In2GaN2Sb [P3m1] by HSE06 => calculated band gap 0.00 eV
tetragonal potassium chlorostannate [P4/mnc], +1.5% uniaxial strain along [001] by LDA => calculated smallest direct gap 2.485 eV
Al2Sc5N7 [I-4m2] by PBEsol => D_calc 3.410 g/cc, avg. NN distance rNN 2.024 Å, a-axis length 3.329 Å, unit cell dimension c 33.12 Å, average distance from the Al site to its 4 nearest neighbors 1.945 Å
HfZr3O8 [P2] by WC (remark: doubtful: it includes the strain energy of another functional's geometry) => enthalpy of formation -3.50 eV/atom
InAl2SbAs2 [Imm2] by PET-OMat-S (machine-learned potential) => Debye temperature from elastic wave velocities 277.9 K
ZnHgSTe [Pmm2], +3% shear strain between [100] and [001] by PBEsol => ΔE vs. the undeformed cell 1.973 meV per atom, tangential stress 0.806 GPa
LuAlTa2Se8 [Cm] by PBE => enthalpy of formation -0.78 eV/atom
fluorite MgF2 [Fm-3m] by PBE (remark: without LO-TO splitting) => maximum zone-center phonon frequency (no LO-TO splitting) 385 cm^-1; vs expt.: MgF2 (rutile, P42/mnm): highest zone-centre phonon = 511.2 cm⁻¹ (single crystal, 300 K, Raman spectroscopy)
HfZr2TaSe8 [C2/m] by PBEsol => calculated band gap 0.00 eV
KLiSe [P4/nmm], +1.6% uniaxial strain along [100] by PBEsol => V/N 24.0 Å³/atom; vs expt.: unstrained KLiSe (P4/nmm): volume = 24.62 Å³/atom (diffraction)
Li2Cd2NP [R3m], on the lattice of Li2Mg2NP by PBEsol => density of electronic states g(E) within roughly 0.2 eV on either side of the Fermi level 0.047 states/eV per atom
SnGeSb4Se8 [Cm] by PET-MAD-S 1.6 (machine-learned potential) => lowest zone-centre optic mode frequency (negative when imaginary) -115.5 cm^-1